{"formula": "AlSiTe3", "sg": "P-31m", "xc": "r²SCAN+D4", "shear modulus μ [GPa]": 17, "Young's modulus [GPa]": 43}
{"formula": "CaFeSi", "sg": "P4/nmm", "xc": "r²SCAN", "average volume per atom [Å3/atom]": 19.2}
{"formula": "Rb2HgSe2", "sg": "Ibam", "xc": "r²SCAN+rVV10", "incompressibility [GPa]": 22}
{"formula": "Ca2ZnF6", "sg": "P-31m", "xc": "r²SCAN+rVV10", "E_f [eV per atom]": -3.59}
{"formula": "SrMg2Ga2N4", "sg": "Cm", "xc": "r²SCAN", "calculated direct gap Eg^dir [eV]": 2.31}
{"formula": "BaC2O2N4·3H2O", "sg": "P21/c", "xc": "HSE", "calculated direct gap Eg^dir [eV]": 5.92}
{"formula": "Cr2GaN", "sg": "P63/mmc", "case": "(10-10) surface", "xc": "r²SCAN", "surface energy σ [J m⁻²]": 1.48}
{"formula": "Y2AlGe3", "sg": "Pnma", "case": "(100) surface", "xc": "r²SCAN", "surface energy σ [J m⁻²]": 0.81}
{"formula": "PbCdTe2", "sg": "R-3m", "xc": "r²SCAN+rVV10", "density [g/cm³]": 7.76, "E_compound − E_competing phases [meV/atom]": 63, "cohesive energy [eV per atom]": 2.80}
{"formula": "Sc5Hf5Si6", "sg": "Amm2", "xc": "r²SCAN", "magnetic moment per atom [μB per atom]": 0.00}
{"formula": "OsGa3", "sg": "P42/mnm", "xc": "r²SCAN+rVV10", "E_f [eV per atom]": -0.27, "measured": "formation enthalpy -110 kJ/mol, or -0.284 eV/atom (298 K, direct synthesis calorimetry)"}
{"formula": "rhombohedral GeTe", "xc": "r²SCAN+rVV10", "average volume per atom [Å3/atom]": 27.2, "measured": "GeTe (Fm-3m): volume 27.27 Å³/atom (diffraction)"}
{"formula": "CuHg2InS4", "sg": "I-4", "xc": "r²SCAN", "magnetic moment per atom [μB per atom]": 0.00}
{"formula": "Nb2NiP", "sg": "P21/m", "xc": "r²SCAN", "shear modulus μ [GPa]": 118, "Young's modulus [GPa]": 302}
{"formula": "Cu4Zn3Ga2", "sg": "R-3m", "xc": "r²SCAN+rVV10", "Wulff shape elongation": 1, "Wulff shape flatness": 1.043, "relative area of the most exposed facet family in the Wulff construction [%]": 30, "weighted surface energy of the Wulff shape [J m⁻²]": 1.45, "formation energy of a 5 nm nanoparticle [eV per atom]": 0.052, "ECS sphericity": 0.96}
{"formula": "Ag2CdSnSe2S2", "sg": "C2", "xc": "HSEsol", "E_f [eV per atom]": -0.43}
{"formula": "Lu2FeAl3", "sg": "R-3m", "case": "(01-15) surface", "xc": "r²SCAN", "work function [eV]": 3.72}
{"formula": "Mg5NbRh6", "sg": "P-3m1", "case": "(0001) slab", "xc": "r²SCAN", "surface energy σ [J m⁻²]": 1.86}
{"formula": "η-Nb3Fe3N", "case": "(1 1 1) slab", "xc": "r²SCAN+rVV10", "surface energy σ [J m⁻²]": 2.70}
{"formula": "Ga2SeS", "sg": "P-3m1", "case": "(0001) surface", "xc": "r²SCAN+D4", "ionization energy [eV]": 6.05}
{"formula": "ZrNbC2", "sg": "R-3m", "case": "S at an interstitial site (S_i)", "xc": "r²SCAN", "remark": "with one C atom pushed out of its site", "relaxation volume Ω_rel of an interstitial sulfur atom [Å^3]": 23.5}
{"formula": "Rb3Pt2Hg7", "sg": "I4/mmm", "xc": "r²SCAN+rVV10", "magnetic moment per atom [μB per atom]": 0.00}
{"formula": "ordered Ga0.25Al0.75P", "sg": "P-43m", "case": "Mg-for-Ga substitution (Mg_Ga)", "xc": "a hydrogen-like model (on r²SCAN's band mass)", "remark": "a hydrogen-like estimate", "acceptor ionization energy [eV]": 0.12, "min(ET − EV, EC − ET) for the deepest defect level [eV]": 0.12}
{"formula": "BaGa2SiSe6", "sg": "P1", "xc": "r²SCAN", "calculated band gap [eV]": 2.69, "measured": "BaGa2SiSe6 (alloy, R3): band gap 2.88 eV"}
{"formula": "Na2BaHg2O4", "sg": "P4/nbm", "xc": "HSE", "calculated band gap [eV]": 3.18}
{"formula": "Na2ZnSe2", "sg": "Ibam", "xc": "HSE", "E_f [eV per atom]": -1.06}
{"formula": "Bi24V2O41", "sg": "P222", "case": "P on V's site", "xc": "r²SCAN, against HSE06's band edges", "position of the defect's donor level below E_CBM [eV]": 2.26, "min(ET − EV, EC − ET) for the deepest defect level [eV]": 0.54}
{"formula": "ordered InSb0.25As0.75", "sg": "P-43m", "xc": "GGA-PBEsol", "weighted surface energy of the Wulff shape [J m⁻²]": 0.50, "relative area of the most exposed facet family in the Wulff construction [%]": 94, "Wulff shape flatness": 1, "Wulff shape elongation": 1, "ECS sphericity": 0.92, "formation energy of a 5 nm nanoparticle [eV per atom]": -0.030}
{"formula": "delafossite CuAlO2", "sg": "R-3m", "case": "(01-12) slab", "xc": "r²SCAN+rVV10", "ionization energy [eV]": 4.79}
{"formula": "ZrGa26As27", "sg": "F-43m", "xc": "r²SCAN", "E_f [eV per atom]": -0.44}
{"formula": "WGe63", "sg": "P-43m", "xc": "r²SCAN", "incompressibility [GPa]": 72}
{"formula": "InTaO3", "sg": "C2/m", "xc": "an optimally tuned hybrid with spin-orbit coupling", "calculated band gap [eV]": 3.07}